Task: estimate the PBEsol result for Zr3Ti3C4 (space group C2).
Answer: compression modulus 192 GPa

Task: estimate the PBEsol0+SOC result for Al4GeHfO10 (space group Amm2).
Answer: mean atomic volume 10.2 Å³ per atom

Task: estimate the PBEsol+DMFT result for BaRu2S4O2 (space group C2) (on the lattice of CaRu2S4O2).
Answer: largest lasting magnetic moment of any d shell in the paramagnetic regime 0.133 μ_B, largest unscreened (instantaneous) d-shell local moment 1.580 μ_B and QP mass enhancement 1.121

Task: estimate the PBEsol result for ScCu$_2$GaO$_4$ (space group P$\bar{3}$m1, trigonal) (at 8 gigapascals).
Answer: lowest optical-branch frequency at the BZ center (negative for an imaginary mode) 39.20 cm-1

Q: What does AM05 give for scheelite-type yttrium orthovanadate (uniaxially strained by -2% along [001])?
A: The theoretical minimum vertical band gap is 2.804 eV.
Experiment gives unstrained YVO4 (I41/amd) a band gap of 3.8 eV.

Q: What does r2SCAN+D3(BJ) give for InGa$_5$P$_3$Sb$_3$ (space group P3m1, trigonal)?
A: The mean atomic volume is 25.0 Å³ per atom.

Q: What does r²SCAN give for CdMg$_4$S$_4$Se (space group I$\bar{4}$m2, tetragonal)?
A: The theoretical minimum vertical band gap is 3.145 eV.

Task: estimate the HSE06 result for Zn2TiPbO6 (space group R3) (remark: without LO-TO splitting).
Answer: highest-frequency Γ mode without LO–TO splitting 708 cm-1

Task: estimate the r²SCAN result for SrHOI (space group P63mc).
Answer: conduction-band effective mass 0.36 m0

Task: estimate the r²SCAN result for CsKS (space group R$\bar{3}$m, rhombohedral).
Answer: static k value 6.4

Task: estimate the HISS result for Al$_4$InP$_4$Sb (space group I$\bar{4}$, tetragonal).
Answer: speed of sound (longitudinal, polycrystalline) 6.544 km s⁻¹, shear sound speed (polycrystalline) 3.715 km s⁻¹ and Debye temperature derived from elastic moduli 434.1 K

Task: estimate the PBEsol result for Na$_5$InO$_4$ (space group P2/m, monoclinic) (remark: without LO-TO splitting).
Answer: highest-frequency Γ mode without LO–TO splitting 455 cm-1

Task: estimate the HSE06 result for TiPtPd (space group P4/nmm).
Answer: formation energy per atom -0.92 eV atom⁻¹

Q: What does r²SCAN give for α-tantalum hemicarbide (space group P$\bar{3}$m1, trigonal) (biaxial ε$_∥$ = +0.8%, (11$\bar{2}$0) plane)?
A: The lowest optical-branch frequency at the BZ center (negative for an imaginary mode) is 117.9 cm-1.

Task: estimate the HSE06 result for LaRhAl4Si2 (space group P4/mmm).
Answer: lowest optical-branch frequency at the BZ center (negative for an imaginary mode) 93.31 cm-1

Task: estimate the RS-DDH result for beta-cristobalite silica (space group I$\bar{4}$2d, tetragonal) (+3% strain along the [100] axis, no transverse cell relaxation).
Answer: theoretical minimum vertical band gap 10.05 eV
As measured, unstrained SiO2 (P42/mnm) has an optical gap of 8.75 eV (single crystal, 290 K, optical absorption threshold).